Calculated properties

At the LDA level, a sheet of ZrSn2Se6 (R-3) (2 layers) shows an ionization energy of 6.21 eV. According to HISS, a sheet of PtS₂Se₂Sn (Cm) (2 monolayers) (remark: doubtful) has an ionization energy of 5.92 eV. At the PBEsol level, the (100) surface of Pb4CdTe5 (C2/m) (11.6 Å film) shows an ionization energy of 4.39 eV. According to r2SCAN+rVV10, a sheet of CdI₆Pb₂ (P-31m) (2 monolayers) has an ionization energy of 6.54 eV. According to PBEsol, a (010) film of Al2BAs3 (about 11 Å thick (on the ordered crystal's own axes), with P for the outermost As) has an ionization energy of 4.69 eV. According to r2SCAN+SOC, the (111) facet of ceria (cerium dioxide) (d_slab = 15.6 Å) has an ionization energy of 6.56 eV. In the lab, CeO2 (Fm-3m) shows an ionisation energy of 7.7 eV (film, (111) face, photoelectron spectroscopy). According to PBEsol, a MgNiO₃(001) slab (Pnma) (d_slab = 4.9 Å) has an ionization energy of 5.99 eV. At the r2SCAN+rVV10 level, the (11-20) facet of Ca₃N₂ (calcium nitride) (P-3m1) (d_slab = 9.6 Å) shows an ionization energy of 3.01 eV. According to LDA, a Se₂TeZn₃(10-10) slab (P6₃mc) (d_slab = 3.5 Å) has an ionization energy of 5.49 eV. According to HSE06, a Ca₂SnTe₃(11-20) slab (P-3m1) (d_slab = 6.7 Å) has an ionization energy of 4.14 eV. According to r²SCAN, a M-type gadolinium tantalate(010) slab (d_slab = 16.5 Å) has an ionization energy of 7.29 eV. At the r2SCAN+D3(BJ)-ATM level, a LaMgNO(100) slab (Pca2₁) (d_slab = 11.4 Å) shows an ionization energy of 3.59 eV.